With LDA, we obtain for tetragonal HfAl2SrO6 (P4/mmm, tetragonal) a formation energy of -3.48 eV/atom.
Calculations on AuAl (R-3m) with GGA-PBE yield a formation energy of -0.30 eV/atom. Experimentally, AuAl (phase not stated) has a formation enthalpy of -18.5 kcal/mol (298 K).
Calculations on PtGe (P213) with GGA-PBEsol yield a formation energy of -0.32 eV/atom. Experimentally, PtGe (Pnma) has a formation enthalpy of -90.79 kJ/mol (direct synthesis calorimetry).
Calculations on trigonal Sn2Ge3Pb7 (P3m1, trigonal) with r²SCAN yield a formation energy of 0.22 eV/atom.
With GGA-PBEsol, we obtain for PtReTe4 (P2/m) (remark: doubtful: it includes the strain energy of another functional's geometry) a formation energy of -0.04 eV/atom.
Calculations on monoclinic As3SbSeTe5 (Cm, monoclinic) with PET-OMAD-S (machine-learned potential) yield a formation energy of -0.06 eV/atom.
Calculations on WP (Fm-3m) with PET-OMat-S (machine-learned potential) yield a formation energy of 0.35 eV/atom.
Calculations on trigonal Ge2Ga2Se5 (P-3m1, trigonal) with optB88-vdW yield a formation energy of -0.40 eV/atom.